Calculated properties

orthorhombic ordered Mg<sub>3</sub>In<sub>0.5</sub>Al<sub>0.5</sub> (Amm2)
functional: OFR2
computed E<sub>gap</sub>: 0.00 eV

monoclinic Ge<sub>4</sub>Si<sub>3</sub>C (Pm), (100) biaxial strain, ε = -3.6%
functional: PET-OMat-S (machine-learned potential)
volume: 18.0 Å^3/atom

orthorhombic Cs<sub>2</sub>Rb<sub>2</sub>AuBr<sub>3</sub> (Cmmm)
functional: r2SCAN+D3(BJ)
volume: 44.2 Å^3/atom

Li2O (Fm-3m), +0.5% uniaxial strain along [001]
functional: DD-RSH-CAM
computed direct gap E<sub>g</sub>,dir: 9.147 eV

Sr4PbO5 (I4)
functional: r²SCAN
volume: 17.3 Å^3/atom

orthorhombic ordered Ag<sub>5</sub>Si<sub>0.5</sub>Ge<sub>0.5</sub> (Imm2)
functional: MS-B86bl
computed E<sub>gap</sub>: 0.00 eV

triclinic CdLuAlSe<sub>3</sub>Te (P1)
functional: r²SCAN
remark: without LO-TO splitting
highest-frequency Γ mode without LO–TO splitting: 359 cm-1

trigonal bismuth oxide fluoride (BiOF) (P3m1)
functional: rVV10
volume: 17.0 Å^3/atom
measured: BiOF (P4/nmm): volume 14.57 Å³/atom (diffraction)

trigonal Al<sub>2</sub>BAs<sub>3</sub> (P3m1), uniaxially strained by -1% along [0001]
functional: MS2
strain energy E<sub>s</sub>: 1.116 meV per atom
uniaxial stress (tension positive): -1.891 GPa

tetragonal divanadium hydride (V<sub>2</sub>H) (I4<sub>1</sub>/amd)
functional: HSE06
formation energy from the elements: -0.24 eV per atom

orthorhombic Rb<sub>2</sub>LiBi (Cmcm)
functional: PET-OMat-S (machine-learned potential)
minimum optical phonon frequency ω<sub>min</sub> at the Γ point (imaginary modes negative): 35.17 cm-1

tetragonal HfTiSi (P4/nmm)
functional: HISS
minimum optical phonon frequency ω<sub>min</sub> at the Γ point (imaginary modes negative): 111.6 cm-1

In3AlP3As (Amm2)
functional: r²SCAN
theoretical density: 4.481 g/cm^3
mean nearest-neighbour distance: 2.472 Å
unit-cell parameter a: 4.138 Å
cell length b: 8.256 Å
unit cell dimension c: 11.70 Å
mean distance between the aluminum site and the 4 closest atoms: 2.442 Å

tetragonal AgCuHgGeTe<sub>4</sub> (I-4)
functional: PBEsol
formation energy from the elements: -0.07 eV per atom

orthorhombic V<sub>4</sub>NiPd (Cmmm)
functional: PBEsol
minimum optical phonon frequency ω<sub>min</sub> at the Γ point (imaginary modes negative): 96.91 cm-1

tetragonal NaGaSnO<sub>4</sub> (I-4)
functional: revTPSS
harmonic average of the effective mass of holes over crystal directions: 1.235 m0

Li2RbPSe4 (I-42m)
functional: r2SCAN+D4
formation energy from the elements: -0.95 eV per atom

cubic strontium aluminum niobate (Sr<sub>2</sub>AlNbO<sub>6</sub>) (Fm-3m), (001) biaxial strain, ε = +2%
functional: PBE0
computed E<sub>gap</sub>: 5.10 eV

tetragonal InGa<sub>6</sub>As<sub>7</sub> (I-4m2)
functional: PBEsol
C<sub>33</sub>: 104.5 GPa
C<sub>44</sub>: 50.13 GPa
Hill-averaged Poisson ratio: 0.252
empirically estimated Vickers hardness: 6.004 GPa
polycrystalline P-wave velocity: 4.727 km s⁻¹
shear sound speed (polycrystalline): 2.724 km s⁻¹

body-centered tetragonal indium, uniaxially strained by +1% along [001]
functional: LDA
near-Fermi-level density of states (DOS, window half-width ≈ 0.2 eV): 0.435 states/eV per atom
average Fermi velocity: 14.99 10⁵ m/s
direction-averaged ω<sub>p</sub>: 10.19 eV
basal-plane Drude plasma energy ħω_p: 10.13 eV
intraband plasma frequency ω<sub>p</sub> (E ∥ c): 10.30 eV
direction-averaged ρλ: 7.588 10⁻¹⁶ Ω m²
measured: unstrained In (I4/mmm): plasma energy 10.9 eV (unrestricted Drude plus two-Lorentz fit)

rhombohedral ZnSnBi<sub>2</sub> (R3m)
functional: r2SCAN+SOC
volume: 34.9 Å^3/atom

tetragonal Ti<sub>2</sub>Ag (I4/mmm)
functional: PBEsol
ρλ figure of merit for basal-plane transport: 15.88 10⁻¹⁶ Ω m²
ρλ product along [001]: 9.898 10⁻¹⁶ Ω m²

rhombohedral SrIn<sub>2</sub>P<sub>2</sub> (R-3m), constrained to the CaIn<sub>2</sub>P<sub>2</sub> lattice
functional: PET-OMat-S (machine-learned potential)
minimum optical phonon frequency ω<sub>min</sub> at the Γ point (imaginary modes negative): 59.47 cm-1

rhombohedral Ba<sub>2</sub>Al<sub>3</sub>Ag (R-3m)
functional: rev-vdW-DF2
volume: 26.1 Å^3/atom

Y6InBiO2 (Fm-3m)
functional: PET-OMAD-S (machine-learned potential)
volume: 21.2 Å^3/atom

rhombohedral NaGeCl<sub>3</sub> (R3c), (0001) biaxial strain, ε = +2.25%
functional: r²SCAN
remark: doubtful: two programs disagree under PBEsol
lattice strain perpendicular to the (0001) planes: -1.845 %

orthorhombic FeMn<sub>3</sub>B<sub>2</sub> (Fmm2), (001) biaxial strain, ε = +2%
functional: HSE06
volume: 8.6 Å^3/atom

cubic Ti<sub>4</sub>Ir<sub>3</sub>PtGe<sub>4</sub> (P-43m)
functional: PBEsol+DMFT
maximum dynamically screened moment of a d shell in the paramagnetic state: 0.218 μ_B
largest instantaneous d-shell magnetic moment: 1.562 μ_B
quasiparticle mass enhancement: 1.129

orthorhombic ordered Cd<sub>0.5</sub>Hg<sub>0.25</sub>Mg<sub>0.25</sub>Te (Pmm2)
functional: HSE06
minimum optical phonon frequency ω<sub>min</sub> at the Γ point (imaginary modes negative): 27.22 cm-1

tetragonal NiCu<sub>4</sub> (I4/m), (001) biaxial strain, ε = -1.2%
functional: PET-OMAD-S (machine-learned potential)
volume: 11.0 Å^3/atom

tetragonal digallium triselenide (Ga<sub>2</sub>Se<sub>3</sub>) (I4<sub>1</sub>md)
functional: SevenNet-l3i5 (machine-learned potential)
volume: 29.3 Å^3/atom
measured: Ga2Se3 (Cc): volume 24.56 Å³/atom (diffraction)

hexagonal CuCNSe (P6<sub>3</sub>mc)
functional: PBEsol
minimum optical phonon frequency ω<sub>min</sub> at the Γ point (imaginary modes negative): 21.00 cm-1
κ<sub>l</sub>,avg (300 K): 3.813 W/m·K
κ<sub>L</sub> (⊥ c, 300 K): 3.024 W/m·K
κ<sub>ph</sub> ∥ c at room temperature: 5.391 W/m·K
average κ<sub>L</sub> at room temperature (isotopically pure): 3.833 W/m·K